{"compound": "rhombohedral Mn₄SSeTe₂", "space_group": "R3m, rhombohedral", "method": "MACE-MPA-0 (machine-learned potential)", "volume [Å³ per atom]": 28.7}
{"compound": "orthorhombic lead fluoride", "measured": "volume = 15.91 Å³/atom (diffraction)", "method": "vdW-DF-cx", "volume [Å³ per atom]": 16.0}